We ran DFT (PBE) on ordered GaP0.5Sb0.5 (11-20) (P3m1) (thickness t = 8.1 Å) and found that its calculated minimum direct band gap is 1.452 eV.
We ran PBE+U on ordered Mg0.5Zn0.5O (Cmmm) and found that its calculated minimum direct band gap is 2.446 eV. In experiments on Mg0.5Zn0.5O (alloy, P63mc), the band gap is 4.5 eV (film).
We ran WC on Li3AgPCl (11-20) (R3m) (thickness t = 7.1 Å) and found that its calculated minimum direct band gap is 1.847 eV.
When the (0001) surface of α-quartz SiO2 (P3221) (5.5 Å film) is calculated with HSE06@PBE, the calculated minimum direct band gap is 5.545 eV. In the lab, bulk SiO2 (P42/mnm) shows an optical gap of 8.75 eV (single crystal, 290 K, optical absorption threshold).
When zinc blende ZnTe (110) (thickness t = 8.6 Å) is calculated with RPBE, the calculated minimum direct band gap is 2.070 eV. When bulk ZnTe (F-43m) is measured, the band gap is 2.26 eV (bulk).
We ran RPBE on an ultrathin sheet of alpha-GeSe (Pnma) (layer number N = 1) and found that its calculated minimum direct band gap is 1.167 eV. Experiment gives GeSe (Pnma) a smallest direct gap of 1.52 eV (nanostructure, 4 layers, diffuse reflectance).
We ran HSE06@PBE on an ultrathin sheet of H2P2ZrO6 (P-3m1) (2L) and found that its calculated minimum direct band gap is 6.397 eV.
We ran PBE0@PBE on wurtzite GaP (10-10) (P6_3mc) (thickness t = 10.1 Å) and found that its calculated minimum direct band gap is 2.921 eV. In the lab, GaP (P63mc) shows a band gap of 2.19 eV (nanostructure, film, 10 K, photoluminescence excitation).